{"compound": "CrVAsO6", "space_group": "C2", "method": "r²SCAN", "volume [Å³/atom]": 9.6}
{"compound": "tetragonal Cr2ReO6", "space_group": "No. 136", "method": "r²SCAN+rVV10", "volume [Å³/atom]": 10.1, "measured": "volume = 10.22 Å³/atom (diffraction)"}
{"compound": "cubic Cs2Pt(CN)6", "space_group": "No. 225", "method": "r²SCAN+rVV10", "volume [Å³/atom]": 21.8}
{"compound": "cubic Sr2NiPoO6", "space_group": "No. 225", "method": "r²SCAN+U", "volume [Å³/atom]": 13.2}
{"compound": "hexagonal NiPt2B2", "space_group": "No. 194", "method": "r²SCAN", "volume [Å³/atom]": 11.2}
{"compound": "cubic rubidium lead bromide", "method": "HSEsol", "volume [Å³/atom]": 40.4}
{"compound": "ScCr2Si6", "space_group": "C222", "method": "r²SCAN", "volume [Å³/atom]": 13.2}
{"compound": "monoclinic Ti2N2ClF", "space_group": "No. 11", "method": "r²SCAN+rVV10", "volume [Å³/atom]": 14.8}
{"compound": "orthorhombic TlAlTi2O6", "space_group": "No. 71", "method": "r²SCAN+rVV10", "volume [Å³/atom]": 13.1}
{"compound": "tetragonal YV2Si2", "space_group": "No. 139", "method": "GGA-PBE", "volume [Å³/atom]": 16.6}
{"compound": "trigonal BaGaSnH", "space_group": "No. 156", "method": "r²SCAN", "volume [Å³/atom]": 24.2}
{"compound": "hexagonal Ba12Cl5F19", "space_group": "No. 189", "method": "r²SCAN", "volume [Å³/atom]": 20.3}
{"compound": "BaTaVN4", "space_group": "I-4", "system": "no spin", "method": "r²SCAN", "volume [Å³/atom]": 18.9}
{"compound": "Rb2KScF6", "space_group": "P21/c", "method": "HSE", "volume [Å³/atom]": 18.7, "measured": "volume = 18.17 Å³/atom (150 K, diffraction)"}
{"compound": "orthorhombic GeH2F2", "space_group": "No. 42", "method": "rev-vdW-DF2", "volume [Å³/atom]": 13.2}
{"compound": "tetragonal NaFe2P2", "space_group": "No. 139", "method": "r²SCAN", "volume [Å³/atom]": 14.4}
{"compound": "Na2ZnS2", "space_group": "Ibam", "method": "r²SCANh", "volume [Å³/atom]": 20.9}
{"compound": "Cs2ZnSn", "space_group": "I4/m", "method": "r²SCAN", "volume [Å³/atom]": 47.7}
{"compound": "monoclinic Na2BeSiO4", "space_group": "No. 7", "method": "r²SCAN", "volume [Å³/atom]": 10.6, "measured": "Na2BeSiO4 (Pca21): volume = 10.51 Å³/atom (diffraction)"}
{"compound": "orthorhombic MnFeSiO4", "space_group": "No. 36", "method": "r²SCAN+U", "volume [Å³/atom]": 10.7}
{"compound": "hexagonal K6TcAs4", "space_group": "No. 186", "method": "r²SCAN", "volume [Å³/atom]": 33.6}
{"compound": "BaZnO2", "space_group": "P3121", "method": "r²SCANh", "volume [Å³/atom]": 16.7, "measured": "volume = 17.00 Å³/atom (diffraction)"}
{"compound": "orthorhombic Rb2AgVS4", "space_group": "No. 70", "method": "GGA-PBE", "volume [Å³/atom]": 29.8, "measured": "volume = 28.16 Å³/atom (diffraction)"}
{"compound": "tetragonal U2PtC2", "space_group": "No. 139", "method": "r²SCAN+rVV10", "volume [Å³/atom]": 15.7}
{"compound": "tetragonal Ta5AlGe2", "space_group": "No. 140", "method": "GGA-PBE", "volume [Å³/atom]": 16.9}
{"compound": "monoclinic Rb2MnTiCl6", "space_group": "No. 12", "method": "HSE", "volume [Å³/atom]": 28.0}
{"compound": "tetragonal Cs2AgScF6", "space_group": "No. 123", "method": "r²SCAN", "volume [Å³/atom]": 18.6}
{"compound": "tetragonal Li8MgGe", "space_group": "No. 88", "system": "non-spin-polarized", "method": "GGA-PBE", "volume [Å³/atom]": 17.8}
{"compound": "tetragonal RbMn2Be2P3", "space_group": "No. 99", "method": "r²SCAN+rVV10", "volume [Å³/atom]": 18.1}
{"compound": "PHClF", "space_group": "P-1", "method": "r²SCAN+D4", "volume [Å³/atom]": 19.2}
{"compound": "TlW6Br9Cl4", "space_group": "Imm2", "method": "r²SCAN+rVV10", "volume [Å³/atom]": 28.0}
{"compound": "monoclinic ferric arsenate", "method": "r²SCAN+U", "volume [Å³/atom]": 12.5, "measured": "volume = 12.36 Å³/atom (diffraction)"}